Computed values

We ran r2SCAN on Co4P4SeS3 (R3) ((10-10) in-plane biaxial strain of +2.4%, no out-of-plane cell relaxation) (remark: without LO-TO splitting) and found that its maximum zone-center phonon frequency (no LO-TO splitting) is 458 cm^-1.
We ran WC on intermetallic IrCuAl2 (Fm-3m) and found that its E_f is -0.57 eV/atom.
We ran optB88-vdW on HfSe3 (P21/m) and found that its V/N is 24.1 Å³ per atom.
When intermetallic MnPd5 (P-62m) is calculated with r2SCAN (remark: not the ground state), the ρ is 10.86 g/cm³, the mean nearest-neighbour distance is 2.761 Å, the cell parameter a is 4.799 Å, the c-axis lattice parameter is 4.502 Å and the average distance from the Mn site to its 12 nearest neighbors is 2.766 Å.
When Ba3Sc4O9 (R-3m) is calculated with PBEsol, the low-frequency dielectric constant is 30.7.
When Ge2TeS2 (Cc) is calculated with PBEsol, the E_f is -0.12 eV/atom.
We ran r2SCAN on D022 TaAl3 (-1.5% equibiaxial strain in (100)) and found that its V/N is 15.3 Å³ per atom. In the lab, unstrained TaAl3 (I4/mmm) shows a volume of 15.75 Å³/atom (293 K, diffraction).
When LaZn2GaGe (Imm2) is calculated with PBEsol+D3(BJ), the near-Fermi-level density of states (DOS, window half-width ≈ 0.2 eV) is 0.272 states/eV per atom.
We ran HSE06 on SrPt2Zn3 (P6/mmm) and found that its V/N is 18.7 Å³ per atom.
We ran HISS on Ga3Al2PSb4 (R3m) (remark: doubtful) and found that its calculated bandgap energy is 0.36 eV.
We ran HSE06 on Ti2SiC (R3m) and found that its E_f is -0.88 eV/atom.
We ran r2SCAN on La6Tl3In (Pmm2) and found that its ρ is 7.863 g/cm³, its mean nearest-neighbour distance is 3.194 Å, its cell parameter a is 5.213 Å, its b-axis length is 8.549 Å, its c-axis lattice parameter is 7.399 Å and its In–neighbour distance averaged over the 9 closest atoms is 3.377 Å.
When Rb2PoI6 (I4/m) is calculated with r2SCAN (remark: doubtful), the mh* (harmonic average over directions) is 1.002 mₑ.
We ran PBEsol on rubidium sodium sulfide (RbNaS) (P4/nmm) (+0.5% [001] uniaxial strain) (remark: without LO-TO splitting) and found that its maximum zone-center phonon frequency (no LO-TO splitting) is 221 cm^-1.
We ran r2SCAN on intermetallic BaGa3Cd (I4mm) and found that its calculated bandgap energy is 0.00 eV.
We ran HLE17 on Rb2YSbTe4 (P2/m) and found that its calculated direct band gap is 1.611 eV.
We ran PET-MAD-S 1.6 (machine-learned potential) on HgGa4P4Te (R3m) and found that its incompressibility is 69 GPa.
When W3S5Se (P3m1) is calculated with GFN1-xTB (tight binding) (remark: doubtful: it relaxed to a cell whose proportions differ from the given one's by over 8%; without LO-TO splitting), the maximum zone-center phonon frequency (no LO-TO splitting) is 445 cm^-1.
We ran LDA on cadmium magnesium sulfide (CdMg2S3) (I-4m2) and found that its V/N is 22.4 Å³ per atom.
We ran PBEsol+D3(BJ) on BeZn2STe2 (P63mc) and found that its E_f is -0.46 eV/atom.
We ran mBEEF on Ga2NAs (R3m) and found that its near-Fermi-level density of states (DOS, window half-width ≈ 0.2 eV) is 0.113 states/eV per atom.
When MgMoTeO6 (P312) is calculated with PBEsol+DMFT, the calculated bandgap energy is 1.22 eV.
When Hf4ZrS9Te (P3m1) is calculated with HSE06+D3(BJ), the elastic stiffness coefficient c33 is 55.73 GPa, the elastic stiffness coefficient c44 is 15.63 GPa and the Poisson's ratio (Voigt–Reuss–Hill average) is 0.214.
When Mg2NiZn3 (R-3m) is calculated with r2SCAN, the V/N is 14.9 Å³ per atom.